{"compound": "Mn₃WO₆", "space_group": "R3̄", "method": "r2SCAN+U", "modulus of rigidity (G) [GPa]": 49, "Young's modulus (Y) [GPa]": 133}
{"compound": "Mg₄Te₃S", "space_group": "Pmm2", "method": "r²SCAN", "modulus of rigidity (G) [GPa]": 15, "Young's modulus (Y) [GPa]": 41}
{"compound": "silver bismuth sulphide", "space_group": "R3̄m", "method": "r2SCAN+D4", "modulus of rigidity (G) [GPa]": 21, "Young's modulus (Y) [GPa]": 56}
{"compound": "Sr₈Cu₈BrF₃₁", "space_group": "Cm", "method": "r2SCAN+U", "modulus of rigidity (G) [GPa]": 26, "Young's modulus (Y) [GPa]": 69}
{"compound": "K₂Ca₂(CO₃)₃", "space_group": "R3", "method": "r2SCAN+rVV10", "modulus of rigidity (G) [GPa]": 20, "Young's modulus (Y) [GPa]": 53}
{"compound": "CdGaON", "space_group": "Pca21", "method": "r²SCAN", "modulus of rigidity (G) [GPa]": 53, "Young's modulus (Y) [GPa]": 143}
{"compound": "Nb2Ir6B", "space_group": "Fm-3m", "method": "r²SCAN", "modulus of rigidity (G) [GPa]": 123, "Young's modulus (Y) [GPa]": 328}
{"compound": "LiCuTa₂O₆", "space_group": "R3", "method": "r²SCAN", "modulus of rigidity (G) [GPa]": 78, "Young's modulus (Y) [GPa]": 203}
{"compound": "Ag₃Zr₂F₁₄", "space_group": "P1̄", "method": "r²SCAN", "modulus of rigidity (G) [GPa]": 20, "Young's modulus (Y) [GPa]": 51}
{"compound": "L12 LaSn3", "space_group": "Pm-3m", "method": "r2SCAN+rVV10", "modulus of rigidity (G) [GPa]": 30, "Young's modulus (Y) [GPa]": 78, "experimental value": "Young's modulus 64 GPa (nanoindentation)"}
{"compound": "SrCa₃O₄", "space_group": "Pm3̄m", "method": "r²SCAN", "modulus of rigidity (G) [GPa]": 74, "Young's modulus (Y) [GPa]": 182}
{"compound": "Mn₃Co₄Sn", "space_group": "I4/mmm", "method": "r²SCAN", "modulus of rigidity (G) [GPa]": 107, "Young's modulus (Y) [GPa]": 269}
{"compound": "ZrCr₅P₃", "space_group": "P2₁/m", "method": "r²SCAN", "modulus of rigidity (G) [GPa]": 88, "Young's modulus (Y) [GPa]": 210}
{"compound": "Ni₅GaAs₂", "space_group": "Immm", "method": "r²SCAN", "modulus of rigidity (G) [GPa]": 64, "Young's modulus (Y) [GPa]": 172}
{"compound": "ScGaO₃", "space_group": "C2/m", "method": "GGA-PBEsol", "modulus of rigidity (G) [GPa]": 65, "Young's modulus (Y) [GPa]": 171}
{"compound": "Fe3CoAl4", "space_group": "I4/mmm", "method": "r²SCAN", "modulus of rigidity (G) [GPa]": 88, "Young's modulus (Y) [GPa]": 217}
{"compound": "Zr3AuN", "space_group": "Cmcm", "method": "r²SCAN", "modulus of rigidity (G) [GPa]": 75, "Young's modulus (Y) [GPa]": 196}
{"compound": "Ca₇Mg(O₂)₈", "space_group": "P1", "method": "GGA-PBEsol", "modulus of rigidity (G) [GPa]": 44, "Young's modulus (Y) [GPa]": 115}
{"compound": "Ti₄MoCo", "space_group": "Cmmm", "method": "GGA-PBEsol", "modulus of rigidity (G) [GPa]": 54, "Young's modulus (Y) [GPa]": 145}
{"compound": "tungsten hexaazide", "space_group": "P3̄", "method": "r2SCAN+rVV10", "modulus of rigidity (G) [GPa]": 6, "Young's modulus (Y) [GPa]": 16}
{"compound": "trimagnesium diantimonide", "space_group": "P3̄m1", "method": "r2SCAN+rVV10", "modulus of rigidity (G) [GPa]": 21, "Young's modulus (Y) [GPa]": 54, "experimental value": "shear modulus 15.7 GPa (resonant ultrasound spectroscopy), Young's modulus 41 GPa (approximate value)"}
{"compound": "MnCo₅Ga₄", "space_group": "C2/m", "method": "r²SCAN", "modulus of rigidity (G) [GPa]": 87, "Young's modulus (Y) [GPa]": 223}
{"compound": "Ca₂Zn₃Ga₅", "space_group": "P4̄m2", "method": "r2SCAN+rVV10", "modulus of rigidity (G) [GPa]": 42, "Young's modulus (Y) [GPa]": 105}
{"compound": "Ca₂NiN₂", "space_group": "I4/mmm", "method": "r²SCAN", "modulus of rigidity (G) [GPa]": 54, "Young's modulus (Y) [GPa]": 135}
{"compound": "SrPbSiO₄", "space_group": "P2₁2₁2₁", "method": "r²SCAN", "modulus of rigidity (G) [GPa]": 45, "Young's modulus (Y) [GPa]": 111}
{"compound": "Gd₃GaO₆", "space_group": "Cmc2₁", "method": "r2SCAN+rVV10", "modulus of rigidity (G) [GPa]": 63, "Young's modulus (Y) [GPa]": 166}
{"compound": "Pt₃Bi₄Te₂", "space_group": "P31m", "method": "r2SCAN+rVV10", "modulus of rigidity (G) [GPa]": 20, "Young's modulus (Y) [GPa]": 54}
{"compound": "Ca₂Ni₃Si₂", "space_group": "Pmma", "method": "r²SCAN", "modulus of rigidity (G) [GPa]": 46, "Young's modulus (Y) [GPa]": 117}
{"compound": "Sc₃CdN", "space_group": "Pm3̄m", "method": "r²SCAN", "modulus of rigidity (G) [GPa]": 88, "Young's modulus (Y) [GPa]": 209}
{"compound": "Ti₆GaSi", "space_group": "P6̄m2", "method": "r²SCAN", "modulus of rigidity (G) [GPa]": 39, "Young's modulus (Y) [GPa]": 106}
{"compound": "Ti₄₇ReIn₁₆", "space_group": "Cm", "method": "r²SCAN", "modulus of rigidity (G) [GPa]": 44, "Young's modulus (Y) [GPa]": 116}
{"compound": "Zr5GaSn3", "space_group": "P63/mcm", "method": "r²SCAN", "modulus of rigidity (G) [GPa]": 75, "Young's modulus (Y) [GPa]": 186}